We ran MACE-MPA-0 (machine-learned potential) on ScZn2SbO6 (R3) and found that its second-order elastic constant C44 is 67.29 GPa, its VRH Poisson's ratio is 0.302, its longitudinal sound velocity v_l (polycrystalline) is 6.700 km/s, its polycrystalline transverse sound velocity is 3.566 km/s and its Θ_D (elastic) is 525.5 K.

When V3Ta4 (R-3) is calculated with PET-OMAD-S (machine-learned potential), the volume per atom is 16 A^3/atom.

When LaAuSbBi (Pmm2) (-2% uniaxial strain along [001]) is calculated with PET-OMAD-S (machine-learned potential), the volume per atom is 26 A^3/atom.

We ran DFT (r2SCAN) on Mo2Zn2C (P63/mmc) and found that its volume per atom is 14 A^3/atom.

When Hg4AgCuAl2 (R-3m) is calculated with vdW-DF3-opt1, the DOS within ~0.2 eV of E_F is 0.302 states/eV per atom.

We ran rev-vdW-DF2 on NbRe3Se6Te2 (P3m1) and found that its volume per atom is 22 A^3/atom.

We ran PET-OMAD-S (machine-learned potential) on Ta2V3W (R-3m) and found that its volume per atom is 15 A^3/atom.

When CaLaPt2Ni6B2 (P6/mmm) (+2% biaxial strain in the (0001) plane) is calculated with DFT-PBEsol, the volume per atom is 14 A^3/atom.

When PtCu3 (Pmm2) is calculated with MEAM (force field) (remark: doubtful: it relaxed to a cell whose proportions differ from the given one's by over 8%), the volume per atom is 13 A^3/atom.

We ran DFT-PBEsol on Co2TiSi2 (I4/mmm) and found that its DOS within ~0.2 eV of E_F is 0.542 states/eV per atom.

We ran hybrid DFT (HSE06) on Ca2AuO2I (R-3m) (+1.5% biaxial strain in the (10-10) plane) and found that its calculated energy band gap is 2.8 eV.

We ran DFT (r2SCAN) on CaInSn (P6_3/mmc) (at 1.5 GPa) and found that its volume strain ε_V is -3.274 %.

When MoAu5 (P2/m) (-1.6% biaxial strain in the (001) plane) is calculated with HISS, the DOS within ~0.4 eV of E_F is 0.295 states/eV per atom and the largest single-site spin moment (m_max) is 3.012 Bohr magnetons.

When CaAg6Si2 (P4/mmm) is calculated with DFT (r2SCAN), the unit cell dimension a is 4.304 Å, the unit-cell parameter c is 8.906 Å, the crystal density is 7.482 g/cm^3 and the average nearest-neighbour interatomic distance is 2.651 Å.

When Pb3ZnSSe3 (Amm2) (at 2 GPa) is calculated with hybrid DFT (HSE06), the longest Pb–X distance (X = first-shell neighbor) is 3.204 Å and the volume strain ε_V is -5.490 %.

When MgCd3SSe3 (P3m1) is calculated with DFT-PBEsol, the direction-averaged hole mass m_h (harmonic mean) is 0.279 m₀, the shear modulus (VRH average) is 15.15 GPa, the Hill Young's modulus E_H is 41.46 GPa, the second-order elastic constant C11 is 74.30 GPa and the second-order elastic constant C12 is 44.92 GPa.

We ran r2SCAN+D3(BJ) on ZrSe2 (P63mc) and found that its second-order elastic constant C33 is 35.99 GPa, its second-order elastic constant C44 is 7.04 GPa and its VRH Poisson's ratio is 0.249.

We ran CHGNet 0.3.0 (machine-learned potential) on cubic sodium selenoantimonate (I-43m) (at 1.5 GPa) and found that its volume per atom is 24 A^3/atom. In the lab, Na3SbSe4 (I-43m) at ambient pressure shows a volume of 26.38 Å³/atom (diffraction).

We ran PET-OMat-S (machine-learned potential) on PtCuO4 (I4_1md) and found that its lowest optical-branch frequency at the BZ center (negative for an imaginary mode) is -48.55 1/cm.

When SrRhAg2F8 (I-4m2) (at 4 GPa) is calculated with DFT (r2SCAN), the unit cell dimension a is 5.421 Å, the unit-cell parameter c is 10.67 Å, the crystal density is 5.910 g/cm^3, the average nearest-neighbour interatomic distance is 2.188 Å, the shortest bond length from Sr to its first coordination sphere is 2.435 Å and the longest Sr–X distance (X = first-shell neighbor) is 2.435 Å.

When Pd3Ni3GeSi5 (P4mm) (-3.6% uniaxial strain along [110], other dimensions held) is calculated with hybrid DFT (HSE06), the DOS within ~0.4 eV of E_F is 0.224 states/eV per atom, the E_strain is 17.65 meV per atom and the uniaxial tensile stress (negative in compression) is -12.59 GPa.

When MgSc2Ir (P4/mmm) is calculated with DFT (r2SCAN), the DOS within ~0.2 eV of E_F is 0.534 states/eV per atom, the mean Fermi speed is 4.354 10⁵ m/s, the shear modulus (VRH average) is 37.09 GPa, the Hill Young's modulus E_H is 95.00 GPa, the second-order elastic constant C11 is 156.7 GPa and the second-order elastic constant C12 is 23.39 GPa.

When Mg4PdCu3 (P4/mmm) is calculated with hybrid DFT (HSE06), the DOS within ~0.2 eV of E_F is 0.257 states/eV per atom.

When SrAuO2 (C2/m) (-1.5% uniaxial strain along [010]) is calculated with GW (G0W0@LDA), the calculated energy band gap is 3.1 eV.